{"compound": "ordered CuIn₀.₇₅Al₀.₂₅O₂", "space_group": "P2/m", "system": "at 2 GPa", "method": "PBEsol", "remark": "doubtful", "hole eff. mass (directional harmonic avg.) [mₑ]": 3.059}
{"compound": "V2Te3", "space_group": "R-3", "system": "-1% biaxial strain in the (0001) plane", "method": "LDA", "calculated band gap E_g [eV]": 0.00}
{"compound": "ordered Sn₀.₇₅Ge₀.₂₅Se₂", "space_group": "P2/m", "method": "LDA", "remark": "doubtful: it includes the strain energy of another functional's geometry", "energy per atom referenced to the P3̄m1 atomic arrangement [meV per atom]": 1.063}
{"compound": "Ir₃CeB₂", "space_group": "P6/mmm", "method": "PBEsol", "volume per atom [A^3/atom]": 13.4, "experimental value": "volume = 13.48 Å³/atom (diffraction)"}
{"compound": "Nb₂CAl MAX phase", "method": "WC", "near-Fermi-level density of states (DOS, window half-width ≈ 0.2 eV) [states/eV per atom]": 0.403}
{"compound": "Rh₈Eu₂SrB₆", "space_group": "Fmmm", "method": "PBE+U", "largest atomic spin magnetic moment [Bohr magnetons]": 6.710}
{"compound": "ZnW₆SiSe₆", "space_group": "P6̄", "system": "at 3 GPa", "method": "revPBE", "near-Fermi-level density of states (DOS, window half-width ≈ 0.4 eV) [states/eV per atom]": 0.292}
{"compound": "CoOsSb₄", "space_group": "P2/m", "system": "+2% biaxial strain in the (001) plane", "method": "LDA", "remark": "doubtful", "near-Fermi-level density of states (DOS, window half-width ≈ 0.2 eV) [states/eV per atom]": 0.215}